| Crystal | Symmetry | measured | Theory | Cell volume per atom [Å³/atom] |
|---|---|---|---|---|
| trigonal MgO | P3m1 | MgO (Fm-3m): volume 9.34 Å³/atom (diffraction) | AM05 | 12.3 |